Task: estimate the DFT-HSE06 result for a (11-20)-oriented surface of Ni3Ba (R-3m) (8.1 Å film) (remark: doubtful: it includes the strain energy of another functional's geometry).
Answer: surface energy γ 1.12 J m-2

Q: What does DFT-HSE06 give for the (110) surface of GdCrO4 (I41/amd) (10.1 Å film)?
A: The IP is 6.40 eV.

Q: What does MACE-MPA-0 (machine-learned potential) give for a (001)-oriented surface of Ag3Au2Mg2 (C2/m) (12.9 Å film)?
A: The surface energy γ is 0.78 J m-2.

Task: estimate the DFT-HSE06 result for the Re_Mo defect (site 6 of 7) in Mo13Nb3 (Amm2) (1 in 26).
Answer: density of states N(E) averaged over approximately EF ± 0.4 eV 0.418 states/eV per atom

In the lab, Co2FeSi (Fm-3m) shows an ordered moment of 2.6 μB (L2_1 full Heusler, for Fe, 300 K, XMCD at L2).
Q: What does MVS give for Co2FeSi (Fm-3m)?
A: The density of states N(E) averaged over approximately EF ± 0.4 eV is 0.347 states/eV per atom, the spin polarization near the Fermi level is -17.57 % and the maximum site-projected spin moment is 3.092 μB.

Task: estimate the DFT-r2SCAN result for Zr2SrBa3S4Te4 (Amm2).
Answer: Ba2ZrS2Te2–Sr2ZrS2Te2 mixing energy (I4/mmm endmembers as reference) 2.740 meV per atom

Task: estimate the DFT-PBEsol result for Zr8SeS3 (Imm2).
Answer: volume per atom 20.1 Å³ per atom

Task: estimate the DFT-r2SCAN result for Ga substituting for Zn in CaZnTeO5 (C2/c) (1 in 4).
Answer: calculated largest energy gap near the Fermi level 2.251 eV and calculated energy gap between occupied and unoccupied states 0.000 eV